{"formula": "Mo2N", "sg": "I41/amd", "xc": "r2SCAN+D3", "C33 [GPa]": 437, "C44 [GPa]": 48.0, "C66 [GPa]": 166}
{"formula": "bertrandite (Be4Si2O9H2)", "xc": "r2SCAN meta-GGA", "C33 [GPa]": 237, "C44 [GPa]": 94.3, "C66 [GPa]": 64.3}
{"formula": "Mn2BaP2", "sg": "I4/mmm", "xc": "r2SCAN meta-GGA", "C33 [GPa]": 92.3}
{"formula": "fluorite-type SrCl2", "xc": "SCAN", "C33 [GPa]": 81.1, "C44 [GPa]": 14.3, "C66 [GPa]": 14.3, "experiment": "C44 = 9.72 GPa (195 K, ultrasonic pulse echo)"}